At the GGA-PBEsol level, cubic Cs$_3$Sb [Fm$\bar{3}$m, no. 225] (uniaxial strain ε = -1.2% along [110]) (remark: without LO-TO splitting) shows a top zone-centre optical mode of 75 cm-1. At the PET-OMAD-S (machine-learned potential) level, TiPd$_2$Ir [Fm$\bar{3}$m, no. 225] (remark: without LO-TO splitting) shows a top zone-centre optical mode of 146 cm-1. At the GGA-PBEsol level, MoAg [Cmmm, no. 65] (remark: without LO-TO splitting) shows a top zone-centre optical mode of 212 cm-1. According to GFN1-xTB (tight binding), lonsdaleite Ge ((10$\bar{1}$0) in-plane biaxial strain of +3.6%) (remark: without LO-TO splitting) has a top zone-centre optical mode of 221 cm-1. In the lab, unstrained Ge (4-layer polytype, P63/mmc) shows a highest zone-centre phonon of 299 cm⁻¹ (powder, Raman). At the PET-OMat-S (machine-learned potential) level, InB$_2$P$_2$As [I$\bar{4}$m2, no. 119] (remark: without LO-TO splitting) shows a top zone-centre optical mode of 652 cm-1. At the PET-OMat-S (machine-learned potential) level, Sc$_2$BN$_3$ [C2/m, no. 12] (remark: without LO-TO splitting) shows a top zone-centre optical mode of 1208 cm-1. At the MACE-MPA-0 (machine-learned potential) level, Ge2ZrTiO6 [P4/mmm] (remark: without LO-TO splitting) shows a top zone-centre optical mode of 747 cm-1. According to LDA, 1T-SnSe$_2$ (remark: without LO-TO splitting) has a top zone-centre optical mode of 241 cm-1. According to PET-OMat-S+D3(BJ) (machine-learned potential), Sb$_2$S$_3$ [R$\bar{3}$m, no. 166] ((0001) in-plane biaxial strain of +2.4%) (remark: without LO-TO splitting) has a top zone-centre optical mode of 268 cm-1. According to Stillinger-Weber (force field), trigonal ordered HgS0.25Se0.25Te0.5 [P3m1, no. 156] (remark: without LO-TO splitting) has a top zone-centre optical mode of 323 cm-1. At the SevenNet-l3i5 (machine-learned potential) level, Cu$_2$Zn$_3$O$_5$ [R3m, no. 160] (remark: without LO-TO splitting) shows a top zone-centre optical mode of 515 cm-1. At the PET-MAD-S 1.6 (machine-learned potential) level, MgZnSe$_2$ [R$\bar{3}$m, no. 166] (remark: without LO-TO splitting) shows a top zone-centre optical mode of 276 cm-1. At the MACE-MPA-0 (machine-learned potential) level, CoPdSi4 [I41/amd] (remark: without LO-TO splitting) shows a top zone-centre optical mode of 363 cm-1. At the SevenNet-l3i5 (machine-learned potential) level, wurtzite AlN [P6$_3$mc, no. 186] ((0001) in-plane biaxial strain of -1.6%) (remark: without LO-TO splitting) shows a top zone-centre optical mode of 743 cm-1. As measured, AlN (F-43m) has a highest zone-centre phonon of 646 cm⁻¹ (film, infrared spectroscopic ellipsometry). According to PET-OMAD-S (machine-learned potential), NbTa$_5$C$_6$ [P$\bar{3}$m1, no. 164] (remark: without LO-TO splitting) has a top zone-centre optical mode of 696 cm-1. According to PET-OMat-S (machine-learned potential), Ti$_5$VC$_4$ [P$\bar{3}$m1, no. 164] (remark: without LO-TO splitting) has a top zone-centre optical mode of 666 cm-1.